Ba4In8AsP7 (P3m1, No. 156)
functional: r²SCAN+rVV10
calculated band gap: 0.48 eV

Hf(CN2)2 (Pnnm, No. 58)
functional: DD-r²SCANH with spin-orbit coupling
calculated band gap: 4.21 eV

CuZn2Au3Si2Te8 (P-4, No. 81)
functional: HSE
calculated band gap: 0.90 eV

Sc2Hf3GaSb3 (P63/mcm, No. 193)
functional: HSE
calculated band gap: 0.00 eV

CuSi2P3 (Cmc21, No. 36)
functional: HSEsol
calculated band gap: 1.38 eV

ZrSnO4 (P-421m)
functional: HSE
calculated band gap: 4.54 eV

Sc2BiSe (P63/mmc, No. 194)
functional: r²SCAN
calculated band gap: 0.00 eV

NH4Cl (R3m, No. 160)
functional: HSE
calculated band gap: 6.33 eV

(Se4S2)(Se6)2 (P-1, No. 2)
functional: HSE
calculated band gap: 2.29 eV

LiNbO3-type ZnGeO3
functional: r²SCAN
calculated band gap: 2.46 eV

Cs5KTi2O7 (Pc, No. 7)
functional: HSE
calculated band gap: 4.92 eV

Cs2RbAg2GaS4 (P21/c)
functional: HSE
calculated band gap: 3.02 eV

CaAl2O4 (P21/m, No. 11)
functional: r²SCAN
calculated band gap: 5.34 eV

Pt15Sn14S18 (R3)
functional: HSE
calculated band gap: 0.35 eV

In2B3Se3 (P-1, No. 2)
functional: HSE
calculated band gap: 1.18 eV

InO (I4/mmm, No. 139)
functional: DD-r²SCANH with spin-orbit coupling
calculated band gap: 2.26 eV

zinc-blende ZnSe (F-43m)
functional: DD-r²SCANH with spin-orbit coupling
calculated band gap: 2.68 eV
measured: band gap = 2.7 eV (p-type)

PbNb2O6 (P-31c)
functional: HSE
calculated band gap: 3.71 eV

TlRuI3 (Pnma, No. 62)
functional: HSE
calculated band gap: 1.92 eV

La6O6(O2)5 (C2/m, No. 12)
functional: HSE
calculated band gap: 1.16 eV

Zr2(BO4)(AsO4) (I-4m2, No. 119)
functional: HSE
calculated band gap: 5.02 eV

P4Se3 (P21/m, No. 11)
functional: HSE
calculated band gap: 2.57 eV

SiO2 (C2/c, No. 15)
functional: HSE
calculated band gap: 7.75 eV
measured: SiO2 (amorphous): band gap = 9.1 eV

MgBr2·6H2O (C2/m, No. 12)
functional: r²SCAN+rVV10
calculated band gap: 4.83 eV

Be3Si6H8F6 (C2, No. 5)
functional: HSE
calculated band gap: 3.23 eV

Ni2Zr3S6 (R3c, No. 161)
functional: HSE
calculated band gap: 0.79 eV

Be5Si2N6 (C2, No. 5)
functional: HSE
calculated band gap: 4.15 eV

LiPd2Ag2 (P63/mmc, No. 194)
functional: GGA-PBEsol
calculated band gap: 0.00 eV

I-Cu2WSe4
functional: HSE
calculated band gap: 2.05 eV

delafossite CuScO2 (R-3m, No. 166)
functional: HSE
calculated band gap: 3.60 eV
measured: optical gap = 3.88 eV (3-layer polytype, powder, UV-vis absorption spectra)

HgZnSe2 (Pna21, No. 33)
functional: HSE
calculated band gap: 1.03 eV

Sr2Pr3As4Br (R-3m, No. 166)
functional: HSE
remark: 4f levels left out
calculated band gap: 0.18 eV